Crystal; Space group; System; expt.; Functional; Remark; Result
Ir2CuO6; P42/mnm; (100) surface, 8.9 Å film; -; SOGGA; -; work function φ 6.5 eV
Ca1 Ni1 O8 Pt3; R-3m; neutral Ni(Pt), 26-atom host supercell; -; HSE; -; "calculated largest gap near EF 1.871 eV; calculated occupied-unoccupied gap 1.871 eV; total magnetic moment per cell 4 μ_B; highest spin magnetic moment among all atomic sites 1.764 μ_B"
Al1 Pt5; C2/m; Cu(Pt) (site 2 of 3), 1-in-30 replacement; -; PET-MAD-S 1.6 (machine-learned potential); -; substitution energy E_sub 0.0 eV
Br4 H1 K5; I4/mmm; (110) facet, 13.0 Å slab; -; GGA-PBEsol; -; electron affinity χ 1.4 eV
C6 Nb4 Ta1 Ti1; P1; neutral v(Nb) (site 4 of 4), 36-atom supercell, referenced to the pure elements; -; r²SCAN; -; E_f 4.9 eV
Sr2In2Al; C2/m; -; -; MACE-MPA-0 (machine-learned potential); -; lowest q = 0 optical phonon frequency ν_opt (minus sign if imaginary) 48.14 1/cm
Al2 Cu1 Pt2 Ru1; P-4m2; neutral Cu(Pt), 24-atom host supercell; -; PBEsol+DMFT; -; "largest screened d-shell local moment in the paramagnetic phase 0.403 μ_B; largest instantaneous d-shell magnetic moment 1.645 μ_B"
Ca1 Cu1 Mg1; P4/nmm; (100) facet, 4.2 Å slab; -; r²SCAN; -; "average nearest-neighbor distance 2.721 Å; distance between the top and bottom atomic planes of the slab 2.580 Å; shortest nearest-neighbor distance 2.641 Å"
Fe2Ir; C2/m; (110) surface, 7.9 Å film; -; GGA-PBEsol; -; specific surface energy 3.2 J m⁻²
Al3 Ru1 Sc3 Sn2; P-62m; Lu(Sc), 1-in-9 replacement; -; GGA-PBEsol; -; substitution energy E_sub 0.0 eV
In2 S3; P1; Te(S) (site 2 of 3), 1-in-21 replacement; undoped In2 S3 (beta, tetragonal, I41/amd): band gap 2.0 eV (single crystal, optical absorption); HSE06+D3(BJ); -; "calculated largest gap near EF 1.657 eV; calculated occupied-unoccupied gap 1.657 eV"
kesterite Cu2ZnSnSe4; I-4; B(Sn), 1-in-4 replacement; -; HSE; doubtful: it includes the strain energy of another functional's geometry; substitution energy E_sub 1.9 eV
Hf3 S4 Te2; C2/m; 2D sheet, 2-layer slab; -; r2SCAN+D3(BJ); -; density of states within about 0.2 eV of the Fermi energy 0.097 states/eV per atom
Mg2Al2Se3Te2; P-3m1; sheet, 2 layers; -; r2SCAN+D4; -; reciprocal of the direction-averaged inverse hole effective mass 0.587 mₑ
Sc4InS2; Cmcm; -; -; r²SCAN; -; density of states within about 0.4 eV of the Fermi energy 0.601 states/eV per atom
Y5ScN6; C2/m; Hf substituting for Y (site 3 of 3), 1 in 15; -; r2SCAN+rVV10+SOC; doubtful; substitution energy E_sub -0.7 eV
N1 P1 Ti3; Cmcm; (110) facet, 6.0 Å slab; -; DFT-LDA; -; density of states within about 0.2 eV of the Fermi energy 0.902 states/eV per atom
Ag1 Mg1 Pd1 Pt1; Pmmm; neutral Pd(Mg), 32-atom host supercell; -; HSE; -; density of states within about 0.4 eV of the Fermi energy 0.312 states/eV per atom
Be2 Mg1 S5 Zn2; R3m; (11-20) facet, 5.5 Å slab; -; r²SCAN; -; ionization potential (IP) 6.4 eV
Ge2 La1 Ni1 Pd1; P4/nmm; (100) facet, 4.2 Å slab; -; r²SCAN; -; density of states within about 0.2 eV of the Fermi energy 0.693 states/eV per atom
Ta5Fe; P4/mmm; (110) surface, 9.0 Å film; -; r2SCAN+rVV10; -; net spin moment 0.1 Bohr magnetons per atom
CoPt4Ni; P4/mmm; -; -; AM05; -; net spin moment 0.7 Bohr magnetons per atom
Ge3 Mo4 V1; C2/c; -; -; HSE03; -; density of states within about 0.4 eV of the Fermi energy 0.481 states/eV per atom
Rh1 Sn1 Zr6; Pm-3; Pt(Rh), 1-in-4 replacement; -; AM05; -; density of states within about 0.4 eV of the Fermi energy 1.115 states/eV per atom